Computed values

r2SCAN run on HgSc₂H₂ (I4/mmm) finished: enthalpy of formation = -0.69 eV/atom
r2SCAN run on Pb₂NaRbTe₃ (R3m) finished: calculated minimum direct energy gap = 1.75 eV
r2SCAN run on Ru₆HfCaB₄ (Pmmm) finished: width of the spectral range with hyperbolic behavior = 0.00 eV, chroma = 7, L* = 73, CIELAB a* = 7, color coordinate b* = 1, lowest of the three principal plasma energies = 2.92 eV
r2SCAN run on HfPbO₃ (R3m) finished: static dielectric constant = 44.0 [measured: HfPbO3 (Pbam): static permittivity 120 (powder, dielectric measurement at room temperature)]
r2SCAN run on GaBaSbO (Pmn2₁) finished: electron density-of-states effective mass = 0.24 m_e, smallest principal value of the conduction-band effective mass tensor = 0.09 m_e, heaviest principal electron mass = 0.92 m_e, CB to CB+1 separation ΔE at the CBM k-point = 0.29 eV, hole DOS mass = 0.82 m_e, minimum eigenvalue of the hole effective-mass tensor = 0.11 m_e
r2SCAN+D4 run on Hg(OH)F (P212121) finished: volume = 12.6 Å³/atom [measured: volume 12.59 Å³/atom (diffraction)]
r2SCAN run on Ba2ThMn2Sb4 (C2/m) finished: CBM effective mass = 0.33 m_e
DD-r2SCANH with spin-orbit coupling run on GeF₂ (P2₁2₁2₁) finished: bandgap difference (lowest direct − fundamental, DD-r2SCANH) = 0.43 eV
r2SCAN+U run on MoRh₂O₆ (P4₂/mnm) finished: G = 101 GPa, elastic modulus = 269 GPa
r2SCAN run on Be₂PdNi (Fm-3m) finished: enthalpy of formation = -0.48 eV/atom
an independent-particle absorption spectrum (r2SCAN, shifted to HSE06's gap) run on BaN₃Cl (P2₁/m), gap: HSE06, wavelength: 589, thickness: 500 finished: calculated absorption onset offset E_onset − Eg = 0.18 eV, spread in the absorption edge across light polarizations = 0.44 eV, linear absorption coefficient at a wavelength of 589 nm = 0.00 per μm, photovoltaic efficiency limit for an absorber thickness of 500 nm = 0.0 %, index of refraction at 589 nm = 1.89, birefringence at 589 nm = 0.591
r2SCAN run on PtSrGe (P-6m2) finished: ρ_calc = 8.15 g cm⁻³, energy of cohesion = 4.70 eV/atom, N(EF) = 0.719 per eV per atom
PBEsol run on Be₂ReB (P-3m1) finished: volume = 9.5 Å³/atom
PBEsol, from the optical spectrum run on Sc2TiPt3 (P-3m1), wavelength: 633, thickness: 10 finished: ωp,intra = 5.10 eV
r2SCAN+D4 run on SbSBr (Pnma) finished: ρ_calc = 4.76 g cm⁻³, formation energy with respect to competing phases = -40 meV atom⁻¹ [measured: density 4.94 g/cm³ (298 K, X-ray)]
r2SCAN run on antiperovskite Fe₄N finished: ρ_calc = 7.24 g cm⁻³, formation energy with respect to competing phases = 18 meV atom⁻¹, energy of cohesion = 4.75 eV/atom, N(EF) = 0.48 per eV per atom [measured: density 7212 kg/m³ (E2_1 cubic)]